Computed values

formula	symmetry	system	measured	functional	remark	result
orthorhombic CrOCl	Pmmn, no. 59	compare: mixture	formation enthalpy = -566.47 kJ/mol (298 K)	DFT-LDA	-	LDA equilibrium volume 14.81 Å³/atom; LDA-calculated formation enthalpy ΔH_f at 0 K -1.715 eV per atom; LDA max. site moment 2.33 Bohr magnetons
NaLaTi2O6	P21/m	compare: structure	-	DFT-LDA	-	LDA equilibrium volume 11.71 Å³/atom; LDA-calculated formation enthalpy ΔH_f at 0 K -3.344 eV per atom
hexagonal barium aluminum hafnium oxide Ba4Al2Hf2O11	P6_3/mmc, no. 194	compare: mixture	-	DFT-LDA	-	LDA equilibrium volume 13.87 Å³/atom; LDA-calculated formation enthalpy ΔH_f at 0 K -3.491 eV per atom
Ti7N8	Fm-3m	compare: mixture	-	DFT-LDA	-	LDA equilibrium volume 9.47 Å³/atom; LDA-calculated formation enthalpy ΔH_f at 0 K -1.994 eV per atom
PrNiH3	Cmcm	compare: mixture	-	DFT-LDA	4f levels left out	LDA equilibrium volume 10.05 Å³/atom; LDA-calculated formation enthalpy ΔH_f at 0 K -0.555 eV per atom
cubic magnesium oxide MgO2	Pa-3, no. 205	compare: mixture	formation enthalpy = -622 kJ/mol (298 K)	DFT-LDA	-	LDA equilibrium volume 9.07 Å³/atom; LDA-calculated formation enthalpy ΔH_f at 0 K -2.038 eV per atom
cubic rhodium germanide Rh3Ge7	Im-3m, no. 229	compare: mixture	-	DFT-LDA	-	LDA equilibrium volume 15.78 Å³/atom; LDA-calculated formation enthalpy ΔH_f at 0 K -0.374 eV per atom
Heusler Ni2ZrSn	-	compare: mixture	volume = 15.38 Å³/atom (diffraction)	DFT-LDA	-	LDA equilibrium volume 14.68 Å³/atom; LDA-calculated formation enthalpy ΔH_f at 0 K -0.563 eV per atom
orthorhombic Sr3PO4N	Fmm2, no. 42	compare: mixture	-	DFT-LDA	-	LDA equilibrium volume 13.48 Å³/atom; LDA-calculated formation enthalpy ΔH_f at 0 K -2.805 eV per atom
anosovite-type Ta3N5	-	compare: mixture	volume = 12.73 Å³/atom (diffraction), formation enthalpy = -849.8 kJ/mol (powder, high-temperature oxide melt drop solution calorimetry)	DFT-LDA	-	LDA equilibrium volume 12.44 Å³/atom; LDA-calculated formation enthalpy ΔH_f at 0 K -1.346 eV per atom
tetragonal iridium silicide Ir3Si	I4/mcm, no. 140	compare: mixture	formation enthalpy = -36.7 kcal/mol (298 K)	DFT-LDA	-	LDA equilibrium volume 13.38 Å³/atom; LDA-calculated formation enthalpy ΔH_f at 0 K -0.404 eV per atom
cubic iron titanium telluride FeTiTe	F-43m, no. 216	compare: mixture	-	DFT-LDA	-	LDA equilibrium volume 15.90 Å³/atom; LDA-calculated formation enthalpy ΔH_f at 0 K -0.613 eV per atom
BaAu5	P6/mmm	compare: elements	volume = 21.23 Å³/atom (diffraction)	DFT-LDA	-	LDA equilibrium volume 20.74 Å³/atom; LDA-calculated formation enthalpy ΔH_f at 0 K -0.452 eV per atom
hexagonal W2CO2	P6_3/mmc, no. 194	compare: mixture	-	DFT-LDA	-	LDA equilibrium volume 10.81 Å³/atom; LDA-calculated formation enthalpy ΔH_f at 0 K -1.462 eV per atom
V3AsN	Cmcm	compare: mixture	-	DFT-LDA	-	LDA equilibrium volume 11.29 Å³/atom; LDA-calculated formation enthalpy ΔH_f at 0 K -0.971 eV per atom; LDA max. site moment 0.00 Bohr magnetons
orthorhombic tungsten cobalt phosphide WCoP	Pnma, no. 62	compare: mixture	-	DFT-LDA	-	LDA equilibrium volume 11.62 Å³/atom; LDA-calculated formation enthalpy ΔH_f at 0 K -0.602 eV per atom
monoclinic vanadium gold aluminum carbide V2Au6AlC	P2/m, no. 10	compare: mixture	-	DFT-LDA	-	LDA equilibrium volume 14.53 Å³/atom; LDA-calculated formation enthalpy ΔH_f at 0 K -0.274 eV per atom